Calculated properties

Task: estimate the phonons alone in PBEsol, at 300 K result for V<sub>7</sub>Pt in Pm-3.
Answer: 300 K mean free path of conduction electrons 2.0 nm

As measured, Tl2O (R-3m) has a volume of 22.51 Å³/atom (diffraction).
Task: estimate the r²SCAN result for Tl<sub>2</sub>O in R-3m.
Answer: volume per atom 23.9 Å³/atom

Q: What does r2SCAN+rVV10 give for LiLaI2 in P3m1?
A: The magnetic moment is 0.00 Bohr magnetons per atom.

In experiments on As2Te3 (monoclinic, C2/m), the formation enthalpy is -37.7 kJ/mol (298.15 K).
Q: What does r2SCAN+D4 give for beta-As<sub>2</sub>Te<sub>3</sub> in R-3m?
A: The heat of formation is 0.02 eV/atom.